crystal  space group  case  expt.  functional  remark  static permittivity
MgSeO₄  Cmcm  -  -  DFT-PBEsol  -  7.3
K₅CuSb₂  R-3m  -  -  DFT-PBEsol  doubtful  14.7
rutile GeO2  P42/mnm  -1% biaxial strain in the (100) plane  unstrained GeO2 (P42/mnm): static permittivity = 14.5 (single crystal, in the basal plane, infrared reflectance)  DFT-PBE  -  15.1
Na₃AgS₂  Ibam  -  -  DFT-PBEsol  -  7.0
YGaN₂  P3m1  -  -  DFT-PBE  doubtful  15.1
GaAl3N4  Pm  -  -  DFT-PBEsol  -  9.1
InGaAlN₃  P3m1  +0.75% (11-20) biaxial strain  -  DFT-PBE  -  51.9
Ba₂ZrSnO₆  P4/mmm  +3% [001] uniaxial strain, lateral dimensions fixed  -  DFT-PBEsol  -  44.4
Sc2InGaO6  R3  -  -  DFT-PBEsol  -  17.4
SnGe₂Si₃N₈  Pm  at 15 GPa  -  DFT-r2SCAN  -  10.9
K₄Ag₂AsBi  Amm2  -1.5% (001) biaxial strain  -  DFT-PBEsol  doubtful  12.6
SrLaGaO4  I4mm  -1% biaxial strain in the (100) plane  unstrained SrLaGaO4 (tetragonal): static permittivity = 22 (microwave frequencies)  DFT-PBEsol  -  29.7